When TlNbOBr4 (space group C2) (at 3 GPa) is calculated with hybrid DFT (HSE06), the calculated bandgap is 1.5 eV.
When Sc6SnSi2Te3 (space group C2/m, #12) is calculated with DFT (r2SCAN), the calculated bandgap is 0.0 eV.
We ran hybrid DFT (HSE06) on ordered Sc0.25Ga0.25Al0.5N (space group P3m1, #156) (at 3 GPa) and found that its calculated bandgap is 4.1 eV.
We ran hybrid DFT (HSE06) on yttrium sulfide (Y2S3) (space group Fddd, #70) and found that its calculated bandgap is 2.7 eV. As measured, Y2S3 (monoclinic, P21/m) has a band gap of 2.58 eV.
We ran PBEsol+SOC on Pt3Ni2In (space group P4/mmm, #123) (on the lattice of Pt3Ni2Au) and found that its calculated bandgap is 0.0 eV.
We ran DFT (PBEsol) on In3GaN2SbP (space group Cm) and found that its calculated bandgap is 0.0 eV.
We ran LDA (VWN) on CuAu-ordered Al0.5Ga0.5N (space group P-4m2, #115) and found that its calculated bandgap is 2.9 eV.
We ran hybrid DFT (HSE06) on BaSiSe3 (space group C2/m, #12) and found that its calculated bandgap is 3.1 eV.
When β-gallium oxide (+2% biaxial strain in the (001) plane) is calculated with hybrid DFT (HSE06), the calculated bandgap is 3.9 eV. Measurements on unstrained Ga2O3 (monoclinic, C2/m) find a band gap of 4.9 eV.
When CsSeO4 (space group P-1) is calculated with PBEsol+D3, the calculated bandgap is 3.4 eV.
When magnesium boron nitride (Mg3BN3) (space group P4/mmm, #123) (at 12 GPa) is calculated with DFT (PBEsol) (remark: doubtful: the gap is so narrow that the bands may be crossed or inverted), the calculated bandgap is 0.1 eV.
We ran hybrid DFT (HSE06) on SrCaCdS3 (space group C2/c, #15) (on the lattice of SrCaMgS3) and found that its calculated bandgap is 3.4 eV.
We ran hybrid DFT (HSE06) on FeCo4Ni (space group P3m1) and found that its calculated bandgap is 0.0 eV.
We ran DD-RSH-CAM on M'-lutetium tantalate (space group P2/c, #13) (+2.4% biaxial strain in the (100) plane) and found that its calculated bandgap is 7.2 eV.
When ordered LiMg0.5Cd0.5P (space group P-4m2, #115) is calculated with DFT (PBEsol), the calculated bandgap is 1.3 eV.
When delafossite silver aluminate (space group R-3m, #166) is calculated with SOGGA11-X, the calculated bandgap is 4.9 eV. Experimentally, AgAlO2 (R-3m) has a band gap of 3.2 eV (3-layer polytype, powder, diffuse reflectance).